{"formula": "FeAu", "sg": "Pm-3m", "xc": "RPA@PBEsol", "remark": "not the ground state; doubtful: it includes the strain energy of another functional's geometry", "E_f [eV atom⁻¹]": 0.10}
{"formula": "ordered RbKPbSn0.5Si0.5", "sg": "Amm2, orthorhombic", "xc": "vdW-DF-cx", "electronic DOS in a window of about ±0.2 eV centered on the Fermi energy [states/eV per atom]": 0.699}
{"formula": "ordered In0.8Al0.2As0.6Sb0.4", "sg": "Imm2, orthorhombic", "xc": "hybrid DFT (HSE06)", "calculated E_g^dir [eV]": 0.426, "m_h* (harmonic average over directions) [m_0]": 0.080}
{"formula": "tetragonal perovskite SrSnO3", "xc": "DFT (r2SCAN)", "average volume per atom [Å^3/atom]": 13.3, "lab value": "SrSnO3 (Pnma): volume = 13.07 Å³/atom (diffraction)"}
{"formula": "CoCl3", "sg": "C2/m, monoclinic", "xc": "hybrid DFT (HSE06)", "calculated band gap [eV]": 3.09}
{"formula": "beta-SnS", "case": "uniaxially strained by +1.6% along [010]", "xc": "hybrid DFT (HSE06)", "calculated band gap [eV]": 0.56, "lab value": "unstrained SnS (orthorhombic (GeS-type, Pnma)): band gap = 1.16 eV (single crystal, 20 K, x-polarised optical absorption)"}
{"formula": "15R-SiC", "sg": "R3m", "case": "+1.6% uniaxial strain along [1-100], other dimensions held", "xc": "GFN1-xTB (tight binding)", "m_h* (harmonic average over directions) [m_0]": 1.064, "E_strained − E_unstrained [meV atom⁻¹]": 3.527, "σ_uniaxial (tensile > 0) [GPa]": 6.190, "lab value": "unstrained SiC (4H, P63mc): hole mass = 1 m_e (density-of-states)"}
{"formula": "CSe", "sg": "Pnma, orthorhombic", "xc": "HSE06+D3", "lattice parameter a [Å]": 8.404, "lattice parameter b [Å]": 7.029, "lattice constant c [Å]": 4.473, "crystal density [g/cm^3]": 2.287, "⟨d_NN⟩ [Å]": 1.659, "smallest first-neighbour distance of selenium [Å]": 1.659}
{"formula": "CuSb2PtO6", "sg": "R3, rhombohedral", "xc": "DFT (PBEsol)", "electronic DOS in a window of about ±0.2 eV centered on the Fermi energy [states/eV per atom]": 0.517}
{"formula": "BaAgAl2", "sg": "R-3m", "xc": "PET-OMat-S (machine-learned potential)", "elastic modulus C44 [GPa]": 17.24, "ν_VRH": 0.270, "longitudinal wave velocity of the polycrystalline aggregate [km/s]": 3.873, "S-wave velocity of the polycrystalline material [km/s]": 2.174, "θ_D^el [K]": 239.2}
{"formula": "MgMnRu2", "sg": "R-3m, rhombohedral", "case": "(0001) in-plane biaxial strain of +3%", "xc": "DFT (r2SCAN)", "average volume per atom [Å^3/atom]": 14.4}
{"formula": "Mg2Hf2Nb", "sg": "I4/mmm, tetragonal", "xc": "PET-OMat-S (machine-learned potential)", "remark": "doubtful: it relaxed to a cell whose proportions differ from the given one's by over 8%", "average volume per atom [Å^3/atom]": 21.8}
{"formula": "Cu2SnS2Se", "sg": "Cmc21, orthorhombic", "xc": "DFT (PBEsol)", "average volume per atom [Å^3/atom]": 20.7}
{"formula": "InSnO3", "sg": "P-31m, trigonal", "case": "(0001) in-plane biaxial strain of -2.4%", "xc": "PET-OMat-S (machine-learned potential)", "E_strained − E_unstrained [meV atom⁻¹]": 10.24, "⟨σ_∥⟩ (tension positive) [GPa]": -3.991}
{"formula": "SiO2", "sg": "I41/amd, tetragonal", "xc": "HSE06+BSE", "E_B of the lowest-lying direct exciton [eV]": 0.727, "BSE refractive index at 589 nm": 1.738, "lab value": "SiO2 (quartz, P3121): refractive index = 1.552 (single crystal, at 515 nm); SiO2 (α-quartz, P3121): exciton binding energy = 0.6 eV (single crystal, approximate, absorption edge minus first exciton peak)"}
{"formula": "HfTi4MoSi4", "sg": "P4/m", "case": "-2.4% uniaxial strain along [110]", "xc": "DFT (r2SCAN)", "electronic DOS in a window of about ±0.2 eV centered on the Fermi energy [states/eV per atom]": 0.441, "E_strained − E_unstrained [meV atom⁻¹]": 7.589, "σ_uniaxial (tensile > 0) [GPa]": -6.472}